Calculated properties

## NaLa2Cu3O6 (space group P4/mmm)
HSE06 results
net magnetic moment μ: 0.00 μB per atom

## ScPtAs (space group Pnma)
r2SCAN+rVV10 results
net magnetic moment μ: 0.00 μB per atom

## RbNaCoMnSe3 (space group C2/m)
r2SCAN results
net magnetic moment μ: 0.00 μB per atom

## Co2FeSi (space group Fm-3m)
r2SCAN results
net magnetic moment μ: 1.50 μB per atom
experiment: saturation moment per atom = 1.492 μB (L2_1 Heusler, 5 K, SQUID magnetometry)

## Ga2ZrO3 (space group P21/c)
r2SCAN results
net magnetic moment μ: 0.00 μB per atom

## La3Hf4N3 (space group P-3)
r2SCAN results
net magnetic moment μ: 0.07 μB per atom

## Co20Ni3B6 (space group Fm-3m)
r2SCAN results
net magnetic moment μ: 1.10 μB per atom

## Y4Be4(BO4)[B3O8(OH)2](OH)6 (space group P1)
r2SCAN+rVV10 results
net magnetic moment μ: 0.00 μB per atom

## WSbO5 (space group Pc)
r2SCAN+rVV10 results
net magnetic moment μ: 0.00 μB per atom

## Sn2GeO6 (space group P-31m)
r2SCAN+rVV10 results
net magnetic moment μ: 0.00 μB per atom

## Pt2InSb (space group P-6m2)
r2SCAN+rVV10 results
net magnetic moment μ: 0.00 μB per atom

## GeV3OS4 (space group C2/m)
r2SCAN+rVV10 results
net magnetic moment μ: 0.00 μB per atom

## ordered CuSn1.5Si0.5N2 (space group P-1)
r2SCAN+rVV10 results
net magnetic moment μ: 0.00 μB per atom

## Zr4Sb3 (space group I-43d)
r2SCAN results
net magnetic moment μ: 0.00 μB per atom

## LaCo2As3 (space group Cmcm)
r2SCAN+rVV10 results
remark: the magnetic order is undecided
net magnetic moment μ: 0.29 μB per atom

## Mn3MoO6 (space group R3)
r2SCAN+U results
remark: the magnetic order is undecided
net magnetic moment μ: 0.50 μB per atom